Computed values

* SnSi9C2 (Cm): GFN1-xTB (tight binding) density of states within about 0.4 eV of the Fermi level 0.117 states/eV per atom
* ZrFe6Ge6 (P6/mmm), (11-20)-plane biaxial strain: +2.4%: r²SCAN density of states within about 0.4 eV of the Fermi level 0.477 states/eV per atom, spin polarisation near the Fermi level -19.42 %, largest spin moment on one atom 2.615 μB, energy relative to the unstrained cell 14.00 meV/atom, mean in-plane stress, positive in tension 6.614 GPa [experiment: unstrained ZrFe6Ge6 (P6/mmm): ordered moment = 1.96 μB (for Fe, 2 K, powder neutron diffraction)]
* Ti2Al3C4 (P63/mmc): GGA-PBE density of states within about 0.4 eV of the Fermi level 0.164 states/eV per atom
* HfTiO2 (P-6): TPSS density of states within about 0.4 eV of the Fermi level 0.164 states/eV per atom
* GeGa4Te7 (P-3m1): LDA density of states within about 0.4 eV of the Fermi level 0.447 states/eV per atom
* SbB7N8 (Pmm2), at the lattice parameters of AlB7N8: PBE+D3(BJ) density of states within about 0.4 eV of the Fermi level 0.171 states/eV per atom
* Ti3Ni4 (R-3), [11-20]–[1-100] shear strain: +3.38%: GGA-PBEsol density of states within about 0.4 eV of the Fermi level 0.895 states/eV per atom, energy relative to the unstrained cell 1.884 meV/atom, shear stress 1.372 GPa
* RuFe2Pt (P4/mmm): optB88-vdW density of states within about 0.4 eV of the Fermi level 1.082 states/eV per atom, largest spin moment on one atom 2.444 μB
* Sr3ZnFe2O6 (P4/mmm): LDA density of states within about 0.4 eV of the Fermi level 0.403 states/eV per atom, spin polarisation near the Fermi level -57.91 %, largest spin moment on one atom 2.224 μB
* L11 CoPt, AFM stacking of FM (0001) layers: GGA-PBEsol density of states within about 0.4 eV of the Fermi level 1.472 states/eV per atom, largest spin moment on one atom 1.743 μB, energy relative to the ferromagnetic start 80.54 meV per Co atom [experiment: CoPt (P4/mmm): ordered moment = 1.7 μB (for Co, on a powder)]
* Ti4CoNi3Si4 (Pm), (001)-plane biaxial strain: +1%: GGA-PBE density of states within about 0.4 eV of the Fermi level 0.659 states/eV per atom, energy relative to the unstrained cell 2.338 meV/atom, mean in-plane stress, positive in tension 2.940 GPa
* AlB5N6 (P3m1): PBE+D3(BJ) density of states within about 0.4 eV of the Fermi level 0.119 states/eV per atom
* CuSeS (Pca21), (001)-plane biaxial strain: +3%: PBEsol+D3(BJ) density of states within about 0.4 eV of the Fermi level 0.578 states/eV per atom
* HfZrNb2O8 (C222): GGA-PBE (remark: doubtful) density of states within about 0.4 eV of the Fermi level 0.524 states/eV per atom
* La2ScIn9 (P-3m1): WC density of states within about 0.4 eV of the Fermi level 0.474 states/eV per atom
* Mg5AgAuZn5 (Pm): LAK (remark: doubtful: the average over energy may be far from the value at the Fermi level itself, and can even change the other way) density of states within about 0.4 eV of the Fermi level 0.288 states/eV per atom
* HgBa2Ca2Pd3O8 (P4/mmm): r2SCAN+rVV10 density of states within about 0.4 eV of the Fermi level 0.193 states/eV per atom
* Co2Al5 (P63/mmc), under biaxial strain of +2.4% in the (0001) plane, other dimensions fixed: GGA-PBEsol density of states within about 0.4 eV of the Fermi level 0.306 states/eV per atom, mean in-plane stress, positive in tension 7.117 GPa
* PdNiGe (Pmn21): GGA-PBE density of states within about 0.4 eV of the Fermi level 0.386 states/eV per atom
* NbMo (I41/amd): WC density of states within about 0.4 eV of the Fermi level 0.655 states/eV per atom
* CoCuSb6 (Pmn21), uniaxial [010] strain of +4.5%: LDA density of states within about 0.4 eV of the Fermi level 0.518 states/eV per atom, energy relative to the unstrained cell 8.148 meV/atom, uniaxial stress, positive in tension 2.186 GPa
* AuCdSn2 (P-3m1): r2SCAN+D3(BJ) density of states within about 0.4 eV of the Fermi level 0.343 states/eV per atom
* orthorhombic perovskite LaMnO3: GGA-PBEsol density of states within about 0.4 eV of the Fermi level 0.227 states/eV per atom, spin polarisation near the Fermi level 1.03 %, largest spin moment on one atom 3.125 μB [experiment: ordered moment = 3.7 μB (orthorhombic, for Mn, 4.2 K)]
* LiAg3Ir2O6 (C2/m), -2% uniaxial strain along [010]: r²SCAN density of states within about 0.4 eV of the Fermi level 0.386 states/eV per atom, spin polarisation near the Fermi level -67.37 %, largest spin moment on one atom 0.622 μB
* Mn2AuSi (P4/mmm): LDA density of states within about 0.4 eV of the Fermi level 0.812 states/eV per atom, largest spin moment on one atom 2.026 μB
* NbCo6Ge3Si3 (P6mm): GGA-PBE density of states within about 0.4 eV of the Fermi level 0.658 states/eV per atom
* FeSe (Cmme), at 4 GPa: LDA density of states within about 0.4 eV of the Fermi level 0.708 states/eV per atom, largest spin moment on one atom 1.115 μB
* In2GaTe2S2 (Pm), +2% uniaxial strain along [100]: PBE+D3(BJ) density of states within about 0.4 eV of the Fermi level 0.268 states/eV per atom, energy relative to the unstrained cell 1.136 meV/atom, uniaxial stress, positive in tension 0.683 GPa
* CuV2S4 (Fd-3m), at 4.5 GPa: LDA density of states within about 0.4 eV of the Fermi level 0.763 states/eV per atom, largest spin moment on one atom 0.000 μB
* Mn2Fe3Ni7 (Fmmm), (001)-plane biaxial strain: +1%: GGA-PBEsol density of states within about 0.4 eV of the Fermi level 1.138 states/eV per atom, spin polarisation near the Fermi level -7.16 %, largest spin moment on one atom 2.799 μB, energy relative to the unstrained cell 2.619 meV/atom, mean in-plane stress, positive in tension 3.848 GPa
* VW4Ge3Si7 (Cm): GGA-PBEsol density of states within about 0.4 eV of the Fermi level 0.253 states/eV per atom
* PbGe5 (C2/m), uniaxial [100] strain of -1.5%: GGA-PBE density of states within about 0.4 eV of the Fermi level 0.218 states/eV per atom, uniaxial stress, positive in tension -1.147 GPa